Calculated properties

When GeHg2Te4 (space group I-4, tetragonal) is calculated with HSE06, the cell length a is 6.161 Å, the cell parameter along the c axis is 12.35 Å, the mass density is 6.975 g cm⁻³, the nearest-neighbor distance averaged over all atoms is 2.677 Å, the minimum first-shell distance around Te is 2.607 Å and the maximum distance from Te to its first-shell neighbors is 2.864 Å. When Al4GaN5 (space group I4/m, tetragonal) is calculated with HSE06, the cell length a is 6.439 Å, the cell parameter along the c axis is 4.068 Å, the mass density is 4.878 g cm⁻³ and the nearest-neighbor distance averaged over all atoms is 2.008 Å. When BiInO3 (space group Pna2_1, orthorhombic) (+2.4% biaxial strain in the (001) plane) is calculated with r2SCAN, the cell length a is 6.108 Å, the cell length b is 5.760 Å, the cell parameter along the c axis is 8.189 Å, the mass density is 8.573 g cm⁻³, the nearest-neighbor distance averaged over all atoms is 2.172 Å and the minimum first-shell distance around In is 2.130 Å. As measured, BiInO3 (Pna21) has a = 5.955, b = 5.602, c = 8.386 Å (diffraction, on the paper's own axes). When AuBa2CuO4 (space group P4/mmm, tetragonal) is calculated with r2SCAN, the cell length a is 3.826 Å, the cell parameter along the c axis is 9.214 Å, the mass density is 7.376 g cm⁻³ and the nearest-neighbor distance averaged over all atoms is 2.147 Å. When AgC2K (space group P4/mmm, tetragonal) (-2.25% biaxial strain in the (110) plane) is calculated with HSE06, the cell length a is 4.280 Å, the cell parameter along the c axis is 5.197 Å, the mass density is 2.983 g cm⁻³, the nearest-neighbor distance averaged over all atoms is 1.871 Å, the minimum first-shell distance around K is 3.045 Å and the maximum distance from K to its first-shell neighbors is 3.131 Å. When CdO (space group P6_3/mmc, hexagonal) is calculated with r2SCAN, the cell length a is 3.866 Å, the cell parameter along the c axis is 4.734 Å, the mass density is 6.959 g cm⁻³, the nearest-neighbor distance averaged over all atoms is 2.232 Å and the average bond length from Cd to its 5 closest atoms is 2.286 Å. Experiment gives CdO (cubic, Fm-3m) a density of 8150 kg/m³, or 8.15 g/cm³ (298 K). We ran HSE06 on IrLa6O12 (space group R-3, rhombohedral) (+0.8% uniaxial strain along [0001]) and found that its cell length a is 10.26 Å, its cell parameter along the c axis is 9.982 Å, its mass density is 6.671 g cm⁻³, its nearest-neighbor distance averaged over all atoms is 2.185 Å, its minimum first-shell distance around La is 2.325 Å and its maximum distance from La to its first-shell neighbors is 2.753 Å. We ran r2SCAN on Ag10InSn (space group C2/m, monoclinic) (-3% biaxial strain in the (001) plane) and found that its cell length a is 8.240 Å, its cell length b is 8.225 Å, its cell parameter along the c axis is 6.676 Å, its mass density is 10.13 g cm⁻³, its nearest-neighbor distance averaged over all atoms is 2.901 Å and its minimum first-shell distance around Sn is 2.911 Å. When In3N6Sc2Y (space group P3m1, trigonal) is calculated with r2SCAN, the cell length a is 3.303 Å, the cell parameter along the c axis is 15.92 Å, the mass density is 6.708 g cm⁻³ and the nearest-neighbor distance averaged over all atoms is 2.305 Å. We ran r2SCAN on TiNbGe2Si2 (space group C2) and found that its cell length a is 4.899 Å, its cell length b is 8.515 Å, its cell parameter along the c axis is 4.996 Å, its mass density is 6.253 g cm⁻³, its nearest-neighbor distance averaged over all atoms is 2.582 Å and its lattice parameter β (conventional cell) is 119.3 degrees. When Ba2SiTe4 (space group P2_1/m, monoclinic) is calculated with HSE06, the cell length a is 7.609 Å, the cell length b is 7.658 Å, the cell parameter along the c axis is 9.642 Å, the mass density is 5.067 g cm⁻³, the nearest-neighbor distance averaged over all atoms is 2.784 Å and the lattice parameter β (conventional cell) is 108.4 degrees. Measurements on Ba2SiTe4 (P21/m) find a density of 5.22 g/cm³ (monoclinic). When S2SeTe2Zn5 (space group R3m, rhombohedral) (+1% uniaxial strain along [1-100]) is calculated with HSE06, the cell length a is 4.111 Å, the cell parameter along the c axis is 49.96 Å, the mass density is 4.975 g cm⁻³, the nearest-neighbor distance averaged over all atoms is 2.455 Å, the minimum first-shell distance around Te is 2.583 Å and the maximum distance from Te to its first-shell neighbors is 2.658 Å. When AgCuIn4 (space group P4/mmm, tetragonal) is calculated with r2SCAN, the cell length a is 4.511 Å, the cell parameter along the c axis is 6.598 Å, the mass density is 7.801 g cm⁻³, the nearest-neighbor distance averaged over all atoms is 2.753 Å and the average bond length from In to its 10 closest atoms is 3.054 Å. When MgSSeZn (space group R3m, rhombohedral) (-1.5% biaxial strain in the (10-10) plane) is calculated with r2SCAN, the cell length a is 4.028 Å, the cell parameter along the c axis is 38.78 Å, the mass density is 3.723 g cm⁻³, the nearest-neighbor distance averaged over all atoms is 2.401 Å, the minimum first-shell distance around Se is 2.429 Å and the maximum distance from Se to its first-shell neighbors is 2.554 Å. When HfInMg2 (space group C2/m, monoclinic) is calculated with r2SCAN, the cell length a is 6.116 Å, the cell length b is 6.112 Å, the cell parameter along the c axis is 4.497 Å, the mass density is 6.755 g cm⁻³, the nearest-neighbor distance averaged over all atoms is 3.056 Å and the average bond length from Hf to its 12 closest atoms is 3.098 Å. We ran HSE06 on Au3Bi2CsNa2 (space group R-3m, rhombohedral) and found that its cell length a is 5.940 Å, its cell parameter along the c axis is 24.42 Å, its mass density is 7.928 g cm⁻³, its nearest-neighbor distance averaged over all atoms is 3.040 Å and its average bond length from Na to its 14 closest atoms is 3.638 Å.